DFT-LDA predicts that Co (Fm-3m, cubic) has an elastic constant C12 of 214.1 GPa, an elastic constant C44 of 179.2 GPa, a largest spin moment on one atom of 1.511 μB, a Poisson's ratio (Hill average) of 0.295, a longitudinal speed of sound in a polycrystal of 6.621 km/s and a transverse speed of sound in a polycrystal of 3.568 km/s. Experiment gives it a C12 of 160 GPa (298 K), a C44 of 92 GPa (298 K) and a Poisson's ratio of 0.337 (β (fcc), 298 K). Experiment gives Co (P63/mmc) a longitudinal speed of sound of 5.88 km/s (293 K) and a transverse speed of sound of 3000 m/s. Experiment gives Co (cubic close-packed (fcc), nanocrystalline, Fm-3m) an ordered moment of 1.8 μB (film, 21.6 nm, for Co, 300 K, SQUID magnetometry).

GGA-PBEsol gives Ni (Fm-3m) an elastic constant C12 of 185.7 GPa, an elastic constant C44 of 153.0 GPa, a largest spin moment on one atom of 0.708 μB, a Poisson's ratio (Hill average) of 0.293, a longitudinal speed of sound in a polycrystal of 6.373 km/s and a transverse speed of sound in a polycrystal of 3.449 km/s. Measurements on Ni (Fm-3m) find a C12 of 150 GPa (fcc, single crystal), a C44 of 122 GPa (single crystal, 298 K, zero magnetic field), an ordered moment of 0.6 μB (for Ni, reduced to saturation at 0 K), a Poisson's ratio of 0.31 (polycrystal, 295 K), a longitudinal speed of sound of 6.04 km/s (polycrystal, 295 K) and a transverse speed of sound of 3 km/s (polycrystal, 295 K).

GGA-PBE gives bcc Fe (Im-3m) an elastic constant C12 of 143.9 GPa, an elastic constant C44 of 97.10 GPa, a largest spin moment on one atom of 2.188 μB, a Poisson's ratio (Hill average) of 0.309, a longitudinal speed of sound in a polycrystal of 5.994 km/s and a transverse speed of sound in a polycrystal of 3.153 km/s. Experiment gives it a C12 of 134.7 GPa (α, single crystal), a C44 of 116 GPa (α, 298 K), an ordered moment of 2.18 μB (for Fe, net of 3d and 4s parts, neutron diffraction), a Poisson's ratio of 0.28 (α, bcc), a longitudinal speed of sound of 6 km/s and a transverse speed of sound of 3230 m/s (from measured elastic properties).